Computed values

According to r2SCAN+rVV10, orthorhombic CdTeO3 (Pbca) has a cell volume per atom of 16 Å^3/atom. In the lab, CdTeO3 (Pnma) shows a volume of 14.95 Å³/atom (293 K, diffraction). At the DFT-PBEsol level, orthorhombic Ta2NbWMo2N4 (Amm2) shows a cell volume per atom of 11 Å^3/atom. According to DFT-r2SCAN, V3CuZn (P4/nmm) has a cell volume per atom of 13 Å^3/atom. According to r2SCANh, La3Ga5O12 (Ia-3d) has a cell volume per atom of 13 Å^3/atom.